Crystal & Space group & Case & Method & Remark & Result & lab value \\
\hline
chalcopyrite copper indium sulfide & I$\bar{4}$2d & - & LDA+SOC & - & theoretical band gap E$_g$ 0.00 eV & band gap 1.56 eV \\
SrScIn & P4/nmm & - & PET-OMAD-S (machine-learned potential) & - & formation enthalpy -0.34 eV atom⁻¹ & - \\
hexagonal ZrSi$_2$ (zirconium disilicide) & P6$_2$22 & - & MACE-MPA-0 (machine-learned potential) & - & average volume per atom 16.2 A^3/atom & ZrSi2 (Cmcm): volume 16.79 Å³/atom (diffraction) \\
tetragonal SnZn$_2$AuLa & I4mm & - & HISS & - & theoretical band gap E$_g$ 0.00 eV & - \\
BaFeZnF6 & P312 & - & MACE-MPA-0 (machine-learned potential) & - & Voigt–Reuss–Hill shear modulus 16.38 GPa; Hill-averaged Young's modulus 44.44 GPa; second-order elastic constant C$_{11}$ 75.24 GPa; second-order elastic constant C$_{12}$ 46.68 GPa; second-order elastic constant C$_{13}$ 39.50 GPa; second-order elastic constant C$_{33}$ 65.31 GPa & - \\
SrNiCuGa & R3m & - & rVV10 & - & average volume per atom 20.6 A^3/atom & - \\
cubic RuCa$_2$H$_6$ & Fm$\bar{3}$m & - & r2SCAN+D3(BJ) & - & formation enthalpy -0.74 eV atom⁻¹ & - \\
InGa2Te2Se & Cm & +3% biaxial strain in the (001) plane & r2SCAN+D3(BJ) & - & d$_{max}$ from Se to its first coordination shell 2.681 angstrom; out-of-plane strain ε$_⊥$ for the (001) orientation -1.511 % & - \\
orthorhombic Al$_3$B$_2$As$_5$ & Imm2 & - & DFT-r2SCAN & - & CBM effective mass 0.34 m0 & - \\
orthorhombic ZnNi$_4$La & Cmmm & - & SCAN+rVV10 & - & formation enthalpy -0.31 eV atom⁻¹ & - \\
tetragonal Ga$_2$IrRhBa & I$\bar{4}$m2 & - & DFT-r2SCAN & - & bulk resistivity at room temperature 33.1 micro-ohm cm & - \\
tetragonal Al$_3$PAs$_2$ & I$\bar{4}$m2 & (001) plane strained biaxially by -2% & SG4 & - & theoretical band gap E$_g$ 1.04 eV & - \\
monoclinic InSc$_5$N$_6$ & P2/m & - & DFT-PBEsol & - & formation enthalpy -1.67 eV atom⁻¹ & - \\
orthorhombic SnZn$_2$Ti$_2$ & Cmmm & at the lattice parameters of Sc$_2$Zn$_2$Sn & DFT (LDA) & - & density of states N(E) averaged over approximately E$_F$ ± 0.2 eV 0.849 states/eV per atom & - \\
rhombohedral HgCaO$_2$ & R$\bar{3}$m & - & r2SCANh & - & theoretical direct band gap 4.112 eV & - \\
tetragonal CuTi$_2$ZrO & I4/mcm & - & SevenNet-l3i5 (machine-learned potential) & without LO-TO splitting & ω$_{max}$(Γ) 441 cm^-1 & - \\